Computed values

r2SCANh run on V₄MnO₁₀ (#5) finished: theoretical bandgap energy = 1.31 eV
HSE06+D3 run on Sn₂Na₂K₂Sb₂IBr (#160) finished: theoretical bandgap energy = 1.69 eV
hybrid DFT (HSE06) run on WOCl₄ (#79) finished: theoretical bandgap energy = 2.90 eV
hybrid DFT (HSE06) run on Ti₃HgO₇ (#9) finished: theoretical bandgap energy = 3.51 eV
r2SCAN+rVV10 run on ZrKRbTe₃ (#12) finished: theoretical bandgap energy = 1.36 eV
G0W0 with spin-orbit coupling run on NH₄GeBO₄ (#33) finished: theoretical bandgap energy = 7.66 eV
hybrid DFT (HSE06) run on Bi24V2O41 (P222) finished: theoretical bandgap energy = 2.80 eV
DD-RSH-CAM with spin-orbit coupling run on ordered BeSe₀.₂S₀.₈ (#119) finished: theoretical bandgap energy = 4.26 eV
r2SCAN+rVV10 run on SnPbPoTe (#160) (remark: without spin-orbit coupling) finished: theoretical bandgap energy = 0.43 eV
HSEsol run on MgTe₂ (#61) finished: theoretical bandgap energy = 1.63 eV
r2SCAN+rVV10 run on Ta₂AcO₆ (#63) finished: theoretical bandgap energy = 0.00 eV
hybrid DFT (HSE06) run on TiBr₂ (#194) finished: theoretical bandgap energy = 1.03 eV
hybrid DFT (HSE06) run on AlCdSbTe (#160) finished: theoretical bandgap energy = 1.78 eV
G0W0 with spin-orbit coupling run on Be₄ZnTe₅ (#160) finished: theoretical bandgap energy = 2.53 eV
hybrid DFT (HSE06) run on Sn₃ZnMgO₈ (#186) finished: theoretical bandgap energy = 3.73 eV
DFT-PBEsol run on Au₃K₂ (#71) finished: theoretical bandgap energy = 0.00 eV
HSEsol run on MnGeO₄ (#31) finished: theoretical bandgap energy = 2.69 eV
G0W0 with spin-orbit coupling run on ZrO₂ (#29) finished: theoretical bandgap energy = 5.80 eV [measured: ZrO2 (P21/c): band gap 5.5 eV]
evGW0 run on LiCoO2 (Fd-3m) finished: theoretical bandgap energy = 3.37 eV
r2SCANh run on CdTiK₂Si₂ (#115) finished: theoretical bandgap energy = 0.86 eV
hybrid DFT (HSE06) run on NiPb₆TlSbSi₆O₂₁ (#148) finished: theoretical bandgap energy = 3.63 eV
DFT (r2SCAN) run on Cd₂Mg₆SeS₇ (#156) finished: theoretical bandgap energy = 2.50 eV
hybrid DFT (HSE06) run on ordered Mg₀.₄Cd₀.₆Se (#119) finished: theoretical bandgap energy = 2.25 eV
DFT (r2SCAN) run on AlYO₃ (#185) finished: theoretical bandgap energy = 4.70 eV
r2SCAN+rVV10 run on Pb₄TeF₆ (#166) finished: theoretical bandgap energy = 2.08 eV
hybrid DFT (HSE06) run on ordered GeAs₁.₅P₀.₅ (#8) finished: theoretical bandgap energy = 1.66 eV
r2SCANh run on LaAlTiSnO6 (R3) finished: theoretical bandgap energy = 2.56 eV
DD-r2SCANH run on c-BP finished: theoretical bandgap energy = 2.00 eV [measured: band gap 2.0 eV (300 K)]
hybrid DFT (HSE06) run on In₂₇Rb₈Sb₁₉ (#160) finished: theoretical bandgap energy = 0.48 eV
r2SCAN+rVV10 run on Al₂MgSc (#123) finished: theoretical bandgap energy = 0.00 eV
hybrid DFT (HSE06) run on WBa₂O₅ (#62) finished: theoretical bandgap energy = 4.36 eV [measured: band gap 3.9 eV (powder, UV-vis diffuse reflectance)]
hybrid DFT (HSE06) run on InBiLi₂S₄ (#13) finished: theoretical bandgap energy = 1.40 eV